Computed values

r²SCAN run on MgAl2O4 (space group C2221) finished: formation energy per atom = -3.12 eV atom⁻¹ [expt.: MgAl2O4 (Fd-3m): formation enthalpy = -2299 kJ/mol (298 K, NIST-JANAF thermochemical tables)]
r2SCAN+rVV10 run on CSb3 (space group P321, trigonal) finished: calculated density = 6.00 g/cc, formation energy ΔEcp relative to the most competing phases = 19 meV per atom, cohesive energy (E_coh) = 4.01 eV atom⁻¹, D(EF) = 0.06 per eV per atom